Q: What does DFT-PBEsol give for MoGa2SbO8 [Cmmm, no. 65] (remark: not the ground state)?
A: The volume is 10.7 Å³/atom.

Q: What does DFT (LDA) give for PbHgSe2 [Amm2, no. 38] (P = 2 GPa)?
A: The volume is 23.5 Å³/atom.

Q: What does BLYP give for Ti3Mg [Pm-3m, no. 221]?
A: The volume is 18.4 Å³/atom.

Q: What does PET-MAD-S 1.6 (machine-learned potential) give for Ag9Cu [Pmmm, no. 47]?
A: The volume is 16.9 Å³/atom.

Task: estimate the DFT (r2SCAN) result for Rh3Zn2Bi [P-3m1, no. 164].
Answer: volume 15.3 Å³/atom

Task: estimate the EAM (force field) result for FeNi5 [P4/mmm, no. 123] ((001) in-plane biaxial strain of +1%).
Answer: volume 10.8 Å³/atom

Q: What does DFT-PBEsol give for TiV2Cu [P4mm, no. 99]?
A: The volume is 13.4 Å³/atom.

Q: What does DFT-PBEsol give for ordered Hf1.5Ti0.5CS [P3m1, no. 156]?
A: The volume is 14.0 Å³/atom.

Q: What does DFT (r2SCAN) give for Cd3Be5S4Se4 [P3m1, no. 156]?
A: The volume is 19.7 Å³/atom.

Q: What does DFT-PBEsol give for ordered Ga0.6Al0.4P0.4Sb0.6 [I-4m2, no. 119]?
A: The volume is 25.1 Å³/atom.

Q: What does DFT (r2SCAN) give for In3Al2N2P3 [R3m, no. 160]?
A: The volume is 19.3 Å³/atom.

Q: What does MACE-MPA-0 (machine-learned potential) give for SnC2N4 [Pn-3m, no. 224]?
A: The volume is 29.6 Å³/atom.

Task: estimate the hybrid DFT (HSE06) result for MoRh3Al2 [P4/mmm, no. 123] (+1.5% axial strain in the [001] direction).
Answer: volume 13.5 Å³/atom

Q: What does DFT (r2SCAN) give for Ti8Co7Ir [I4/mmm, no. 139] (P = 8 GPa)?
A: The volume is 13.0 Å³/atom.

Q: What does Stillinger-Weber (force field) give for Zn2HgS2Te [I-4m2, no. 119] (P = 3 GPa)?
A: The volume is 23.7 Å³/atom.

Task: estimate the rev-vdW-DF2 result for PF5 [P4/n, no. 85].
Answer: volume 12.8 Å³/atom

Q: What does BEEF-vdW give for Cs2YScSe4 [P-3m1, no. 164]?
A: The volume is 31.9 Å³/atom.

Q: What does DFT (r2SCAN) give for Hg3S2Te [P63mc, no. 186]?
A: The volume is 29.2 Å³/atom.

Task: estimate the MACE-MPA-0 (machine-learned potential) result for TaGaO2 [R-3m, no. 166].
Answer: volume 14.0 Å³/atom

Q: What does PET-OMAD-S (machine-learned potential) give for CaTiN2 [I41/amd, no. 141]?
A: The volume is 11.5 Å³/atom.
Measurements on CaTiN2 (Pmmn) find a volume of 13.41 Å³/atom (293 K, diffraction).

Q: What does DFT (r2SCAN) give for Hf6ZnAl5 [Cmmm, no. 65]?
A: The volume is 18.4 Å³/atom.

Q: What does rev-vdW-DF2 give for Hf2Sn3S4Se6 [P3m1, no. 156] ((0001) in-plane biaxial strain of -0.75%)?
A: The volume is 24.3 Å³/atom.

Q: What does DFT-PBEsol give for BaAg2Al [Cmcm, no. 63]?
A: The volume is 25.0 Å³/atom.

Task: estimate the DFT-PBEsol result for CaCdPH [R-3m].
Answer: volume 18.3 Å³/atom